K3SeO4F (space group I4/mcm)
functional: r2SCAN meta-GGA
formation energy: -1.88 eV per atom

Hf₄GaO₈ (space group #216), -0.5% biaxial strain in the (001) plane
functional: BLYP
calculated band gap: 0.00 eV

Cd₆S₄SeTe (space group #156)
functional: Stillinger-Weber (force field)
bulk modulus: 57 GPa

TaTiIr10 (space group Pmmm), +2% biaxial strain in the (001) plane, other dimensions held
functional: GGA-PBEsol
density of states within about 0.4 eV of the Fermi level: 0.795 states/eV per atom
energy relative to the unstrained cell: 25.97 meV/atom
mean in-plane stress, positive in tension: 14.44 GPa

C22H14N2 (space group P21/c), at 4 GPa
functional: HSE06+D3
volume: 7.9 Å³ per atom
lab value: C22H14N2 (P21/c) at ambient pressure: volume = 9.59 Å³/atom (293 K, diffraction)

Ca₂Au₄Zn₃Ga (space group #115), -4.5% uniaxial strain along [110]
functional: GGA-PBEsol
volume: 19.3 Å³ per atom

Sn4Se3Te, sheet, +2.25% biaxial strain in its plane
functional: DFT-LDA
ionization energy: 4.90 eV

Na₂TlPO₄ (space group #121)
functional: HSE06 hybrid DFT
volume: 14.8 Å³ per atom

Pt₂Ag₃ (space group #139)
functional: AM05
formation energy: 0.04 eV per atom

GeC (germanium carbide) (space group #160)
functional: GGA-PBEsol
volume: 11.9 Å³ per atom

Rh₂CoNiAl₄ (space group #166)
functional: GGA-PBEsol
formation energy: -0.82 eV per atom

CaMgFeGa₂ (space group #123)
functional: GGA-PBEsol
remark: not the ground state; doubtful
formation energy: -0.18 eV per atom